Crystal & Space group & System & Functional & Remark & Calculated band gap [eV] & experimental value \\
\hline
rutile-type silica & - & - & PBE0 & - & 7.9 & optical gap = 8.75 eV (single crystal, 290 K, optical absorption threshold) \\
Bi2Te3 & R-3m & - & DFT (PBE) & - & 0.3 & band gap = 0.15 eV (300 K) \\
rock-salt SnTe & Fm-3m & at 1 GPa & PBE0 & doubtful: the run may have ended in a false, metastable or unconverged electronic or spin state & 0.6 & SnTe (rock salt, Fm-3m) at ambient pressure: band gap = 0.18 eV \\
wurtzite zinc telluride & - & - & revPBE & - & 1.5 & ZnTe (P63mc): band gap = 2.3 eV (nanostructure, micro-photoluminescence of single nanowires at room temperature) \\
CdO7Si2Sn & C2 & under biaxial strain of +1.5% in the (001) plane & WC & - & 2.4 & - \\
ZnCr2O4 & I41/amd & +2.25% biaxial strain in the (001) plane, other dimensions held & DFT (PBEsol) & - & 1.2 & - \\
SSeSn2 & Pmn21 & at 1.5 GPa & PBE+rVV10L & - & 0.6 & - \\
WVS4 & P-6m2 & - & DFT (PBEsol) & - & 0.0 & - \\
BiNa6Sb & P-6m2 & +1% [0001] uniaxial strain & PBE0 & - & 1.2 & - \\
O13Pb4Sb2Zr2 & Imm2 & -3.6% [100] uniaxial strain & PBE0@PBE & - & 3.2 & - \\
BiSbV6 & P-6m2 & under biaxial strain of +3% in the (11-20) plane & DFT (PBE) & - & 0.0 & - \\
Ga3InS4 & P3m1 & - & GW (G0W0@PBE) & - & 2.3 & - \\
Al2As6GaIn5Sb2 & Pm & - & rSCAN & - & 0.0 & - \\
Cs2Pb2Cl3Br3 & P-4m2 & - & PBE+D3(BJ) & - & 1.7 & CsPbBr1.5Cl1.5 (alloy, Pnma): band gap = 2.72 eV \\
BBi4GaY2 & P3m1 & - & DFT (PBE) & - & 0.0 & - \\
AlBiNb6 & Pm-3 & - & DFT (PBE) & - & 0.0 & - \\
HgPbS2 & P4/mmm & - & DFT (PBEsol) & - & 0.0 & - \\
F8InLiPt2 & I422 & constrained to the LiNi2InF8 lattice & DFT (PBE) & - & 1.5 & - \\
manganese phosphorus triselenide (MnPSe3) & C2 & - & rev-vdW-DF2 & - & 0.2 & MnPSe3 (R-3): band gap = 2.5 eV \\
zinc-blende CdSe & F-43m & at 2 GPa & PBEsol+D3(BJ) & - & 0.8 & CdSe (sphalerite, F-43m) at ambient pressure: band gap = 1.7 eV (300 K, direct) \\
neodymium cuprate (Nd2CuO4) & I4/mmm & - & DFT-LDA & - & 0.0 & - \\
GaInSSe & - & 2D sheet, +4.8% in-plane uniaxial strain perpendicular to the shortest lattice vector & vdW-DF-cx & - & 1.1 & - \\
AlCHfTa & P-3m1 & +2.4% [0001] uniaxial strain & SCAN & - & 0.0 & - \\
Cr3Li2MnO8 & P63mc & constrained to the Li2MnV3O8 lattice & DFT (r2SCAN) & - & 0.0 & - \\